{"compound": "CuSn4", "space_group": "Ccce, orthorhombic", "method": "DFT (PBE)", "remark": "doubtful: it includes the strain energy of another functional's geometry", "formation energy [eV/atom]": 0.0}
{"compound": "CdSnO3 (cadmium metastannate)", "space_group": "C2/m, monoclinic", "method": "LAK", "remark": "doubtful: it includes the strain energy of another functional's geometry", "formation energy [eV/atom]": -1.7}
{"compound": "Ta2NbSb", "space_group": "Ama2, orthorhombic", "method": "DFT (r2SCAN)", "formation energy [eV/atom]": -0.2}
{"compound": "Mg2BiSbN4", "space_group": "I-4m2, tetragonal", "method": "DFT (PBEsol)", "formation energy [eV/atom]": 0.0}
{"compound": "NbP (niobium monophosphide)", "space_group": "I41md, tetragonal", "method": "DFT (PBE)", "remark": "doubtful: it includes the strain energy of another functional's geometry", "formation energy [eV/atom]": -1.0}
{"compound": "rock salt yttrium monoantimonide", "space_group": "Fm-3m, cubic", "method": "PET-OMat-S (machine-learned potential)", "formation energy [eV/atom]": -1.2, "observed": "formation enthalpy = -249.3 kJ/mol (powder, high-temperature direct synthesis calorimetry)"}
{"compound": "WGeSi", "space_group": "Cm, monoclinic", "method": "DFT (LDA)", "remark": "doubtful: it includes the strain energy of another functional's geometry", "formation energy [eV/atom]": -0.2}
{"compound": "CdGa4As4S", "space_group": "R3m, rhombohedral", "method": "DFT (r2SCAN)", "formation energy [eV/atom]": -0.5}